{"compound": "rhombohedral WTe3Se8", "space_group": "R-3m", "method": "r2SCAN+rVV10", "remark": "without LO-TO splitting", "highest optical phonon frequency at Γ [1/cm]": 216}
{"compound": "trigonal Ga2AlPN2", "space_group": "P3m1", "method": "PET-OMat-S (machine-learned potential)", "remark": "without LO-TO splitting", "highest optical phonon frequency at Γ [1/cm]": 684}
{"compound": "trigonal Cu-In compound Cu2In3", "space_group": "P-3m1", "method": "MACE-MPA-0 (machine-learned potential)", "remark": "without LO-TO splitting", "highest optical phonon frequency at Γ [1/cm]": 158}
{"compound": "monoclinic potassium thorium copper sulfide (K2ThCu2S4)", "space_group": "C2/m", "method": "GGA-PBEsol", "remark": "without LO-TO splitting", "highest optical phonon frequency at Γ [1/cm]": 309}
{"compound": "orthorhombic Cu2SiS3", "space_group": "Imm2", "method": "r²SCAN", "remark": "without LO-TO splitting", "highest optical phonon frequency at Γ [1/cm]": 557}
{"compound": "Fe3CoNi2", "space_group": "P4/mmm", "method": "MACE-MPA-0 (machine-learned potential)", "remark": "without LO-TO splitting", "highest optical phonon frequency at Γ [1/cm]": 239}
{"compound": "indium nitride (InN)", "method": "vdW-DF3-opt1", "remark": "without LO-TO splitting", "highest optical phonon frequency at Γ [1/cm]": 561, "lab value": "InN (F-43m): highest zone-centre phonon = 457 cm⁻¹ (film, Raman scattering)"}
{"compound": "tetragonal Ni-Cu-Al compound Ni4CuAl3", "space_group": "P4/mmm", "method": "MACE-MPA-0 (machine-learned potential)", "remark": "without LO-TO splitting", "highest optical phonon frequency at Γ [1/cm]": 334}